r²SCAN gives BaTeO4 [Pbcn] a V/N of 17 Å³/atom. When BaTeO4 (P21/c) is measured, the volume is 16.71 Å³/atom (295 K, diffraction). r2SCAN+rVV10 predicts that a (10-14)-oriented surface of TlSbF6 [R-3m] has a surface energy of 0.2 J/m².